Calculated properties

Na4Si3B3O12Cl (P-43n, cubic) by r2SCAN+rVV10 → volume 12 Å³ per atom
Rb2SrCd2O4 (C2/m, monoclinic) by DFT-r2SCAN → volume 20 Å³ per atom
CsSb2F7 (Fmm2, orthorhombic) by DFT-r2SCAN → electronic permittivity by r2SCAN 2.44
Ag4AlO2 (R-3m, rhombohedral) by DFT-r2SCAN → volume 14 Å³ per atom
Na3PO4 (Cc, monoclinic) by DFT-r2SCAN → calculated least direct gap 4.73 eV
YB3O6 (P-6m2, hexagonal) by DFT-r2SCAN → net moment 0.0 μB per atom
LiLuO2 (P-421m) by DFT-r2SCAN → volume 11 Å³ per atom
LiMg2Si (Fm-3m) by DFT-r2SCAN → net moment 0.0 μB per atom
marshite (CuI) by r2SCAN+rVV10 → volume 27 Å³ per atom [observed: volume 29.08 Å³/atom (diffraction)]
CuSb2 (Pa-3, cubic) by DFT-r2SCAN → share of sunlight that a flat surface absorbs 28 %, plasmonic quality −ε1/ε2 at 633 nm 0.65, reflectance at 633 nm 75 %, transmittance of daylight through a film 10 nm thick 13 %, contrast of the reflectance between polarisations at 633 nm 0 points, mean ε2 of the transitions between bands from 800 to 2500 nm 55.4
Li7TlSe2 (I4/mmm) by r2SCAN+rVV10 → density 3.80 g/cm³, energy above competing phases 31 meV/atom, cohesive energy 2.83 eV/atom, states at Fermi level 0.07 per eV per atom
SrAlHO2 (Ima2, orthorhombic) by r2SCANh → volume 11 Å³ per atom
ThRhSn (P-62m, hexagonal) by DFT-r2SCAN → energy of formation -1.0 eV per atom
K5CdP (P-6m2) by DFT-r2SCAN → resistivity at 300 K 9 μΩ cm
β-PbF2 by DFT-HSE06 → calculated least direct gap 5.86 eV [observed: band gap 5.0 eV (CaF2 type, approximate)]
LiRhSb (P4/nmm, tetragonal) by DFT-r2SCAN → resistivity at 300 K 46 μΩ cm